Calculated properties

HSE06 predicts that hexagonal Ta4Mo3 (P6/mmm) has a computed band gap of 0.0 eV.
PBEsol predicts that cubic Mg2NiAu (Fm-3m) (remark: without LO-TO splitting) has a highest zone-center phonon of 295 cm⁻¹.
PBEsol gives tetragonal AgInSn (I4mm) a shear modulus (Hill average) of 6.35 GPa, a Young's modulus (Hill average) of 18.45 GPa, an elastic constant C11 of 72.59 GPa, an elastic constant C12 of 58.66 GPa, an elastic constant C13 of 56.15 GPa and an elastic constant C33 of 86.48 GPa.
CAM-B3LYP gives chalcopyrite AgTlSe2 a volume of 30 Å³ per atom. In experiments on AgTlSe2 (P-31m), the volume is 28.01 Å³/atom (diffraction).
PBEsol gives orthorhombic KTiF5 (Immm) (same cell size and shape as KZrF5) a lowest optical phonon at the zone centre (negative if imaginary) of -256.6 cm⁻¹, a mean electronic relative permittivity of 2.017 and a long-wavelength refractive index (mean over directions) of 1.420.
PET-MAD-S 1.6 (machine-learned potential) predicts that rhombohedral ordered InP0.4As0.4Sb0.2 (R3m) has a lowest optical phonon at the zone centre (negative if imaginary) of 30.47 cm⁻¹, a mean lattice thermal conductivity at 300 K of 12.70 W/(m K), a lattice thermal conductivity across the c axis at 300 K of 14.11 W/(m K), a lattice thermal conductivity along the c axis at 300 K of 9.892 W/(m K) and a mean lattice thermal conductivity at 300 K with a single isotope of each element of 12.73 W/(m K).
WC predicts that trigonal Fe2CoIr6 (P-31m) ((0001) in-plane biaxial strain of +1.5%) has a magnetic moment of 0.7 μB per atom.
PET-OMat-S (machine-learned potential) gives rhombohedral In2CoNiSb2 (R3m) (+1% biaxial strain in (10-10), no Poisson relaxation) a lowest optical phonon at the zone centre (negative if imaginary) of 72.51 cm⁻¹.
BEEF-vdW predicts that trigonal VTaCSe2 (P3m1) (remark: without LO-TO splitting) has a highest zone-center phonon of 578 cm⁻¹.
LDA predicts that trigonal Sr2GeN2F2 (P-3m1) has an electron effective mass of 0.58 electron masses.
HSE06 gives tetragonal ordered Cd0.2Mg0.8O (I-4m2) a computed smallest direct gap of 3.346 eV.
r2SCAN predicts that rhombohedral KNa2LaI6 (R3) ((0001) in-plane biaxial strain of +1%) has an energy relative to the unstrained cell of 0.494 meV/atom and a mean in-plane stress, positive in tension of 0.181 GPa.
HSEsol predicts that orthorhombic Sc3Sb2Se (Immm) has a lowest optical phonon at the zone centre (negative if imaginary) of 66.74 cm⁻¹.
r2SCAN gives HgPb2I4 (C2/m) a highest zone-centre vibration of the computed cell of 113.9 cm⁻¹.
PET-OMat-S (machine-learned potential) predicts that trigonal CrHfAs2 (P-3m1) has a volume of 18 Å³ per atom.
PBEsol predicts that monoclinic Ba2CaPbSe4 (P2/m) has an elastic Debye temperature of 222.4 K.
HSEsol+SOC predicts that cubic RhPSe (P213) has a computed band gap of 1.9 eV.
r2SCAN+rVV10 predicts that tetragonal InBN2 (P-4m2) ((110) in-plane biaxial strain of -0.75%) has a volume of 10 Å³ per atom.
LDA gives Nb3Al5 (Cmmm) a density of states within about 0.2 eV of the Fermi level of 0.462 states/eV per atom.
r2SCAN gives rhombohedral ScCd3AlO6 (R3m) a lowest optical phonon at the zone centre (negative if imaginary) of 24.34 cm⁻¹.
PBEsol predicts that 15R-zinc monosulfide ((0001) in-plane biaxial strain of +1.5%) (remark: without LO-TO splitting) has a highest zone-center phonon of 332 cm⁻¹. In the lab, unstrained ZnS (F-43m) shows a highest zone-centre phonon of 277 cm⁻¹ (Raman scattering at room temperature).
PBEsol gives tetragonal K5AgO2Po (P4/mmm) an elastic Debye temperature of 192.1 K.
r2SCAN gives triclinic ordered Si0.5Ge0.5SSe (P1) a volume of 25 Å³ per atom.
PBEsol predicts that α-titanium (P63/mmc) has a resistivity times mean free path, ρλ (along c) of 9.810 10⁻¹⁶ Ω m².